With DFT-HSE06, we obtain for GaS in R-3m a theoretical smallest direct gap of 2.616 eV. In experiments on GaS (3-layer polytype, R-3m), the band gap is 2.55 eV (film, room-temperature photoluminescence). With DFT-PBEsol, we obtain for MgCdHg2Se4 in I-42m (+1.6% uniaxial strain along [100], other dimensions held) (remark: doubtful: the gap is so narrow that the bands may be crossed or inverted) a theoretical smallest direct gap of 0.137 eV. Calculations on LiNaO in P4/nmm with DD-RSH-CAM yield a theoretical smallest direct gap of 5.117 eV. Calculations on Ba3CaO4 in Cmmm (on the lattice of Sr3CaO4) with B3LYP yield a theoretical smallest direct gap of 2.773 eV. With DFT-r2SCAN, we obtain for KRhSe2 in R-3m a theoretical smallest direct gap of 1.236 eV. Calculations on Pb4GeS3Se2 in I4mm with DD-r2SCANH yield a theoretical smallest direct gap of 1.083 eV. With r2SCAN0, we obtain for GaAl2NP2 in Imm2 (at 6 GPa) a theoretical smallest direct gap of 2.186 eV. Calculations on SiGe3 in R-3m with DFT-HSE06 yield a theoretical smallest direct gap of 1.075 eV. With HSE12, we obtain for Ta3NbCo4Ge4 in P-43m (+1% uniaxial strain along [110]) a theoretical smallest direct gap of 2.119 eV, an energy relative to the unstrained cell of 1.432 meV/atom and a uniaxial stress, positive in tension of 3.083 GPa. Calculations on CsLi2VO4 in I-42m with DFT-HSE06 yield a theoretical smallest direct gap of 5.226 eV. With DFT-HSE06, we obtain for BaMgC2O6 in R-3 a theoretical smallest direct gap of 6.414 eV, a hole mass (harmonic mean over directions) of 2.401 m_e, a shear modulus (Hill average) of 32.88 GPa, a Young's modulus (Hill average) of 86.28 GPa, an elastic constant C11 of 186.7 GPa and an elastic constant C12 of 66.63 GPa. Calculations on titanium orthosilicate in I-4m2 (on the lattice of TiGeO4) with DD-RSH-CAM yield a theoretical smallest direct gap of 5.128 eV. With DFT-HSE06, we obtain for TlGaAl3As5 in Imm2 a theoretical smallest direct gap of 1.307 eV. With DFT-r2SCAN, we obtain for InAlPSb in Pmm2 (at 2 GPa) a theoretical smallest direct gap of 0.684 eV. With B3LYP, we obtain for half-Heusler YPdSb (-3.6% biaxial strain in the (001) plane, other dimensions held) a theoretical smallest direct gap of 1.809 eV. Calculations on CuBi2ReO6 in C2/m with optB88-vdW (remark: doubtful: the gap is so narrow that the bands may be crossed or inverted) yield a theoretical smallest direct gap of 0.346 eV.